Simulation summary

zinc-blende GaSb in F-43m / PBEsol / a: 6.110 Å / crystallographic density Dx: 5.575 g cm⁻³ / mean nearest-neighbor separation: 2.646 Å / average distance from Ga to its 4 nearest neighbors: 2.646 Å [measured: a = 6.1 Å (zincblende, 298 K), density 5.62 g/cm³ (zincblende)]
LiF in Fm-3m / PBEsol / a: 4.006 Å [measured: a = 4.017 Å]
Al3 Cu2 Ru1 in Pmma, #51 / PBEsol / a: 5.750 Å / b-axis length: 3.020 Å / unit-cell parameter c: 8.946 Å
NaLuS2 (sodium lutetium sulfide) in R-3m, #166 / r2SCAN / a: 3.885 Å / unit-cell parameter c: 19.82 Å [measured: a = 3.887, c = 19.706 Å (diffraction)]